Calculated properties

CoNiCuIn [Pmmm, No. 47] by HSE06 → mean atomic volume 13.8 A^3/atom
In2AlP3 [P63mc] by PET-MAD-S 1.6+D3(BJ) (machine-learned potential) → mean atomic volume 23.6 A^3/atom
MgAg2SnS4 [P-42m], -2% biaxial strain in the (001) plane by HSE06 → mean atomic volume 23.7 A^3/atom
gamma-CuBr [F-43m], at 2 GPa by r2SCAN → mean atomic volume 21.8 A^3/atom [measured: CuBr (F-43m) at ambient pressure: volume 23.09 Å³/atom (diffraction)]
Pd7Fe [Fm-3m] by TM → mean atomic volume 14.5 A^3/atom
ScSbO4 [P21/c, No. 14] by r2SCAN → mean atomic volume 11.9 A^3/atom
ullmannite-type IrSbSe [P213] by PBEsol → mean atomic volume 19.7 A^3/atom
InSnF5 [Immm, No. 71], -1.5% biaxial strain parallel to (001) by BEEF-vdW → mean atomic volume 21.5 A^3/atom
Ba3SrNb2O9 [P-3m1], -2.4% biaxial strain in the (0001) plane by PET-OMat-S+D3(BJ) (machine-learned potential) → mean atomic volume 15.7 A^3/atom [measured: unstrained Ba3SrNb2O9 (P63/mmc): volume 16.33 Å³/atom (diffraction)]
Si2ZrTiO8 [Imm2, No. 44] by CHGNet 0.3.0 (machine-learned potential) → mean atomic volume 10.0 A^3/atom
InGaPAs [Pmm2, No. 25], [001] axis strained uniaxially by -1.2% by LDA → mean atomic volume 23.4 A^3/atom
LaYPtPd [F-43m] by OFR2 → mean atomic volume 22.3 A^3/atom
TlBiCl6 [P312] by rVV10 → mean atomic volume 29.7 A^3/atom
FeSi2 [P4/mmm], -0.8% biaxial strain in the (001) plane by rev-vdW-DF2 → mean atomic volume 12.3 A^3/atom [measured: unstrained FeSi2 (P4/mmm): volume 12.47 Å³/atom (diffraction)]
CdYSn2 [P4/mmm, No. 123] by SCAN → mean atomic volume 24.4 A^3/atom
Zr6Ti4AgPd [I4/mmm] by PBEsol → mean atomic volume 19.2 A^3/atom
NbRhCu4 [F-43m, No. 216] by PBEsol → mean atomic volume 12.5 A^3/atom
Cd5SSe3Te [R3m, No. 160], [11-20] axis strained uniaxially by +2.4% by HSE06 → mean atomic volume 29.7 A^3/atom
SrZrAg2 [P4/mmm, No. 123] by HSE06 → mean atomic volume 24.6 A^3/atom
Al3BN2Sb2 [Cm, No. 8] by PET-OMat-S (machine-learned potential) → mean atomic volume 16.3 A^3/atom
TaCr2Mn [F-43m, No. 216], +2.4% biaxial strain parallel to (111) by r2SCAN → mean atomic volume 13.1 A^3/atom
AlB3As4 [R3m, No. 160], pressurized to 16 GPa by LDA → mean atomic volume 13.8 A^3/atom
CaLa2SnC [P4/mmm] by PET-MAD-S 1.6 (machine-learned potential) → mean atomic volume 27.1 A^3/atom
Rb4LiH5 [R-3m] by r2SCAN → mean atomic volume 23.0 A^3/atom